## AlB2-type chromium diboride [No. 191]
AM05 results
bulk modulus B0: 280 GPa
lab value: bulk modulus = 230 GPa (powder, high-pressure X-ray diffraction)

## chalcopyrite copper gallium sulfide [No. 122]
r2SCAN, Reuss's bound at 300 K results
bulk modulus B0: 82 GPa
lab value: bulk modulus = 97 GPa (chalcopyrite)